DFT results

CaAl2ZrO6 (R32) by rigid-ion Morse (force field) (remark: without LO-TO splitting) → highest phonon wavenumber at q = 0 (without LO–TO splitting) 931 cm-1
InCu7O4 (C2/m) by r²SCAN (remark: without LO-TO splitting) → highest phonon wavenumber at q = 0 (without LO–TO splitting) 657 cm-1
SnGe (F-43m) by CHGNet 0.3.0 (machine-learned potential) (remark: without LO-TO splitting) → highest phonon wavenumber at q = 0 (without LO–TO splitting) 143 cm-1
LaLi2In (Fm-3m), at 1 GPa by PBEsol (remark: without LO-TO splitting) → highest phonon wavenumber at q = 0 (without LO–TO splitting) 326 cm-1
RuIr (P4/mmm) by MACE-MPA-0 (machine-learned potential) (remark: without LO-TO splitting) → highest phonon wavenumber at q = 0 (without LO–TO splitting) 139 cm-1
SrCaRu2O6 (Imm2) by SevenNet-l3i5 (machine-learned potential) (remark: without LO-TO splitting) → highest phonon wavenumber at q = 0 (without LO–TO splitting) 561 cm-1
SnGe3S2Se2 (Imm2) by MACE-MPA-0 (machine-learned potential) (remark: without LO-TO splitting) → highest phonon wavenumber at q = 0 (without LO–TO splitting) 275 cm-1
Al3NP2 (P3m1), -3% biaxial strain in the (0001) plane by r²SCAN (remark: without LO-TO splitting) → highest phonon wavenumber at q = 0 (without LO–TO splitting) 697 cm-1
GeSi3 (Pmn21), +1.5% biaxial strain in the (001) plane by LDA (remark: without LO-TO splitting) → highest phonon wavenumber at q = 0 (without LO–TO splitting) 487 cm-1 [experiment: Si0.75Ge0.25 (diamond-type random alloy, Fd-3m): highest zone-centre phonon 502 cm⁻¹ (film, 300 K, Raman scattering)]
TiMoAlC (P-3m1), at 4 GPa by PET-OMat-S (machine-learned potential) (remark: without LO-TO splitting) → highest phonon wavenumber at q = 0 (without LO–TO splitting) 670 cm-1
Li4NH (I41/a), +2% biaxial strain in the (100) plane by r²SCAN (remark: without LO-TO splitting) → highest phonon wavenumber at q = 0 (without LO–TO splitting) 905 cm-1 [experiment: unstrained Li4NH (I41/a): highest zone-centre phonon 775 cm⁻¹ (powder, Raman spectroscopy)]
diamond cubic Si (Fd-3m) by PBEsol (remark: without LO-TO splitting) → highest phonon wavenumber at q = 0 (without LO–TO splitting) 509 cm-1 [experiment: highest zone-centre phonon 520.2 cm⁻¹ (diamond, single crystal, 298 K, Raman scattering)]